Computed values

Sn6SiO8 (F-43m) | SevenNet-0 (machine-learned potential) | formation energy -1.62 eV/atom
La4SbSe3 (I4/mmm) | r2SCAN | density of states within about 0.4 eV of the Fermi level 0.559 states/eV per atom
AgNCO (Cmcm), Cl substituting for O, 12.5% Cl | LDA (remark: doubtful: the moment doesn't fit the electron count, so bands are partly filled on this k-mesh) | net spin moment of the cell 0.807 μB | largest spin moment on one atom 0.174 μB
Zn₃CoTe₄O₁₂ (P1̄, No. 2) | r2SCAN+rVV10 | net magnetic moment 0.15 μB/atom
MgHfSn2 (R-3m), (10-10) surface, 5.7 Å film | HISS | calculated band gap 0.00 eV
Mo₃N₂ (C2/c, No. 15) | r2SCAN+SOC | density of states within about 0.4 eV of the Fermi level 0.557 states/eV per atom
Ti₁₀Si₇ (P3̄1m, No. 162), substitutional Ga on the Si site (12-fold site), 1 in 14 | PBEsol | density of states within about 0.4 eV of the Fermi level 0.763 states/eV per atom
ordered SnS₀.₅Se₁.₅ (Cm, No. 8) | r2SCAN+D3(BJ) (remark: doubtful) | mean electron effective mass 0.35 m_e
W₃ReS₄Se₄ (Pmm2, No. 25) | r2SCAN+D3(BJ) | density of states within about 0.4 eV of the Fermi level 0.187 states/eV per atom | spin polarisation near the Fermi level 11.39 % | largest spin moment on one atom 0.362 μB
Hf₇TiMo₂Ir₆ (C2, No. 5) | MACE-MPA-0 (machine-learned potential) | bulk modulus 193 GPa
CoCu₂Al₄ (C2/m, No. 12), (100) surface plane, 12.5 Å film | HISS | calculated band gap 0.00 eV
CuInS₂ (Pna2₁, No. 33) | r2SCAN+D3(BJ) | formation energy -0.68 eV/atom; vs expt.: CuInS2 (I-42d): formation enthalpy -222 kJ/mol, or -0.574 eV per atom (give or take 0.034, from 902 to 1,110 K, by Knudsen-cell mass spectrometry)
VOCl (Pmmn, No. 59) | rev-vdW-DF2 | density of states within about 0.2 eV of the Fermi level 0.785 states/eV per atom | spin polarisation near the Fermi level 100 % | largest spin moment on one atom 1.870 μB; vs expt.: ordered moment 1.3 μB (for V, 2 K, neutron powder diffraction)
Ca₃GeS₄ (Pmm2, No. 25), substitutional Te on the S site (next to 2 Ca and 4 Ge), 1 in 16 | MS2 (remark: doubtful: it includes the strain energy of another functional's geometry) | substitution energy 0.86 eV
FeAl (Pm3̄m, No. 221), substitutional Hg on the Al site, 25% Hg | AM05 (remark: doubtful: the result may owe much to the strain of another method's geometry) | density of states within about 0.4 eV of the Fermi level 1.308 states/eV per atom | spin polarisation near the Fermi level -52.13 % | net spin moment of the cell 5.993 μB | largest spin moment on one atom 1.618 μB
MgTe (F4̄3m, No. 216), substitutional P on the Te site, 1 in 16 | PBEsol | substitution energy 2.09 eV
CaHf2Ni9 (C2/m), Fe substituting for Ni (site 2 of 3), 1 in 27 | AM05 | density of states within about 0.4 eV of the Fermi level 0.990 states/eV per atom | spin polarisation near the Fermi level -12.55 % | net spin moment of the cell 4.957 μB | largest spin moment on one atom 2.724 μB
ScTiCo₄Ga₆ (Amm2, No. 38) | WC (remark: doubtful: the average over energy may be far from the value at the Fermi level itself, and can even change the other way) | density of states within about 0.4 eV of the Fermi level 0.663 states/eV per atom
MgYPd2 (P4/mmm), neutral Mg vacancy, 32-atom cell, from the pure elements | AM05 (remark: doubtful: it includes the strain energy of another functional's geometry) | formation energy 2.22 eV
Pt₅Ni₄, (001) thin film, about 8 Å thick ({210} on the underlying cubic axes), with Ir for the outermost Ni | r2SCAN | density of states within about 0.2 eV of the Fermi level 1.034 states/eV per atom | spin polarisation near the Fermi level -27.53 % | largest spin moment on one atom 0.909 μB
α-Cu₃V₂O₈ (P1̄, No. 2), (001) surface plane, 6.1 Å film | HSE06 | surface energy 0.47 J/m2
BaSrMg₂Bi₄ (I4mm, No. 107), substitutional As on the Bi site (site 2 of 3), 1 in 20 | r2SCAN | lattice constant a 4.660 Å | lattice constant c 24.44 Å | mean distance from the doped site to its 4 nearest neighbours 2.724 Å | change in volume per atom -1.023 %
MgRh₄Se₈ (F4̄3m, No. 216), (001) surface plane, 15.6 Å film | HSE06 (remark: doubtful: it includes the strain energy of another functional's geometry) | surface energy 0.36 J/m2
RbSb (P2₁/c, No. 14), (010) surface plane, 10.7 Å film | r2SCAN | electron affinity 2.85 eV
U₂SiGeO₈ (I4̄, No. 82) | MACE-MPA-0 (machine-learned potential) | transverse speed of sound in a polycrystal 2.796 km/s | elastic Debye temperature 409.6 K
Co₃Pd₂ (P3m1, No. 156) | EAM (force field) | shear modulus (Hill average) 56.98 GPa | Young's modulus (Hill average) 154.6 GPa | elastic constant C11 269.5 GPa | elastic constant C12 160.4 GPa | elastic constant C13 121.7 GPa | elastic constant C33 269.7 GPa
Mg2NbPd3 (P4/mmm), (110) surface, 10.3 Å film | SG4 | calculated band gap 0.00 eV
BaSn₂Te₃ (Pmc2₁, No. 26), (110) surface plane, 12.3 Å film | BEEF-vdW | ionization energy 4.96 eV
Sc3Cu (Immm), (010) surface, 7.1 Å film | PET-OMAD-S (machine-learned potential) | surface energy 1.08 J/m2
K₆O₂Se (P3̄1m, No. 162), (112̄0) surface plane, 6.9 Å film | HISS+SOC | electron affinity 0.87 eV
TiTa₄NbC₆ (P3m1, No. 156), neutral Ta vacancy (site 3 of 4), 48-atom cell | r2SCAN | mean outward shift of the defect site's first shell of neighbours 0.046 Å | largest shift of a host atom 0.088 Å
ZrPd₆In (P4/mmm, No. 123) | MS-PBEl | calculated band gap 0.00 eV